{"formula": "HfO₄Sn", "sg": "Pnc2", "case": "in the unit cell of SnGeO₄", "xc": "revPBE", "theoretical Eg^dir [eV]": 3.935}
{"formula": "C₂HfNb", "sg": "R3̄m", "case": "in the unit cell of HfWC₂", "xc": "DFT-LDA", "theoretical E_gap [eV]": 0.0}
{"formula": "Sr2HfSnO6", "sg": "I4/m", "xc": "DFT (PBEsol)", "remark": "doubtful", "hole conductivity effective mass (directional harmonic mean) [m0]": 2.293}
{"formula": "Li₄O₁₀Si₂TiZr", "sg": "P4mm", "case": "+2.4% biaxial strain in (001), no Poisson relaxation", "xc": "PET-OMat-S (machine-learned potential)", "E_strained − E_unstrained [meV per atom]": 10.96, "average in-plane stress (σxx + σyy)/2 (tensile > 0) [GPa]": 6.461}
{"formula": "CsLuS2O8", "sg": "C2/m", "case": "+1% biaxial strain in the (100) plane", "xc": "DFT (PBE)", "E_strained − E_unstrained [meV per atom]": 0.271, "average in-plane stress (σxx + σyy)/2 (tensile > 0) [GPa]": 0.515}
{"formula": "corundum-type Ga₂O₃", "case": "uniaxial [112̄0] strain of -2.4%", "xc": "DFT (PBEsol)", "electron effective mass m* [m0]": 0.23, "experiment": "Ga2O3 (alpha (corundum, rhombohedral), R-3c): electron mass 0.316 m_e (film, along c, infrared ellipsometry)"}
{"formula": "ordered Zr₀.₅Ti₀.₅S₂", "sg": "I4̄m2", "case": "ε_biax = +1% in the (110) plane", "xc": "DFT (PBEsol)", "E_strained − E_unstrained [meV per atom]": 0.777, "average in-plane stress (σxx + σyy)/2 (tensile > 0) [GPa]": 0.712}
{"formula": "rock salt BrRb", "case": "ε_biax = +1% in the (001) plane", "xc": "DFT (PBEsol)", "electron effective mass m* [m0]": 0.37}
{"formula": "Se₂V", "sg": "P3̄m1", "xc": "PBE+D3(BJ)", "remark": "not the ground state", "volume per atom [Å³/atom]": 19}
{"formula": "Ge₂Sc₂Te₅", "sg": "P3̄m1", "case": "uniaxial [11̄00] strain of +3%", "xc": "rev-vdW-DF2", "theoretical E_gap [eV]": 0.6}
{"formula": "CdMgO₄Zn₂", "sg": "P4/mmm", "xc": "PBE+D3", "theoretical E_gap [eV]": 0.2}
{"formula": "AgO", "sg": "P4₂/mmc", "xc": "DFT (PBEsol)", "volume per atom [Å³/atom]": 14, "experiment": "AgO (C2/c): volume 13.33 Å³/atom (diffraction)"}
{"formula": "ordered Ga₀.₇₅Al₀.₂₅P", "sg": "P3m1", "case": "uniaxial [0001] strain of -1%", "xc": "DFT (PBEsol)", "theoretical Eg^dir [eV]": 1.348}
{"formula": "LaSm", "sg": "R3̄m", "xc": "RPBE", "average DOS within approximately ±0.2 eV of the Fermi level [states/eV per atom]": 4.250, "degree of spin polarisation around EF [%]": 65.18, "maximum spin magnetic moment on a single atom [μ_B]": 5.792}
{"formula": "B₄Co₂Mo", "sg": "Immm", "case": "uniaxial [001] strain of -1%", "xc": "PET-OMat-S (machine-learned potential)", "volume per atom [Å³/atom]": 8, "experiment": "unstrained B4Co2Mo (Immm): volume 8.34 Å³/atom (diffraction)"}
{"formula": "BaCrF₄O", "sg": "Fdd2", "xc": "r2SCAN meta-GGA", "magnetic moment [μB/atom]": 0.3}